Calculated properties

1. Mg4Au3Ga [R-3m]: BLYP volume 19.0 Å³/atom
2. tetragonal PI5 (phosphorus pentaiodide) [P4/nmm, no. 129]: rev-vdW-DF2 volume 39.0 Å³/atom
3. tetragonal Pd3AuY2 [P4mm, no. 99], +1.5% uniaxial deformation along [100]: PET-OMat-S (machine-learned potential) volume 19.9 Å³/atom
4. orthorhombic Hf5C4O [Immm, no. 71]: HISS volume 12.3 Å³/atom
5. monoclinic GaAl2InN3As [Pm, no. 6]: PET-OMat-S (machine-learned potential) volume 14.7 Å³/atom
6. TiVSn2S8 [P2/m], +1% biaxial strain in the (001) plane: rev-vdW-DF2 volume 20.9 Å³/atom
7. CuZnGa2 [Cmcm]: DFT (r2SCAN) volume 15.3 Å³/atom
8. monoclinic C5H4N2Se2 [P21/m, no. 11], under 1.5 GPa pressure: rVV10 volume 11.3 Å³/atom
9. orthorhombic NiPt2Ta [Pmmn, no. 59]: MACE-MPA-0 (machine-learned potential) volume 14.7 Å³/atom
10. trigonal SnGa2Pt2 [P-3m1, no. 164]: HSE12 volume 18.0 Å³/atom
11. tetragonal NiCr4Ta5 [P4/mmm, no. 123]: DFT (r2SCAN) volume 14.6 Å³/atom
12. fcc krypton: rVV10 volume 42.3 Å³/atom
13. rhombohedral TiSHCl [R3m, no. 160], (0001) plane strained biaxially by +0.8%: HSE06+D3 volume 14.8 Å³/atom
14. orthorhombic SnHf2O [Fdd2, no. 43], under 6 GPa pressure: DFT (PBEsol) volume 17.1 Å³/atom
15. trigonal Mo4Ru3Nb2 [P-3m1, no. 164]: hybrid DFT (HSE06) volume 15.3 Å³/atom
16. HfNb2P [Cmcm]: BEEF-vdW volume 17.5 Å³/atom
17. hexagonal SnTa4C2Se [P-6m2, no. 187], +1.5% uniaxial deformation along [1-100]: DFT (r2SCAN) volume 15.4 Å³/atom
18. trigonal SiBi4Te7 [P-3m1, no. 164], (0001) plane strained biaxially by -1.5%: rev-vdW-DF2 volume 32.5 Å³/atom
19. rhombohedral SnCr2NiO6 [R3, no. 146], (11-20) plane strained biaxially by -0.75%: rigid-ion Morse (force field) volume 10.4 Å³/atom
20. YIn3AlN5 [Imm2]: DFT (PBEsol) volume 14.8 Å³/atom
21. monoclinic Sn2TiWSe8 [C2/m, no. 12], (001) plane strained biaxially by -1%: DFT (r2SCAN) volume 25.3 Å³/atom
22. tetragonal molybdenum monoboride, under 4 GPa pressure: PET-MAD-S 1.6 (machine-learned potential) volume 10.1 Å³/atom; vs lab value: MoB (I41/amd) at ambient pressure: volume = 10.23 Å³/atom (diffraction)
23. RbNiO6I [P312], at 6 GPa: DFT (PBEsol) volume 13.9 Å³/atom
24. NbPt3 [P21/m]: DFT (r2SCAN) volume 15.7 Å³/atom; vs lab value: volume = 15.35 Å³/atom (diffraction)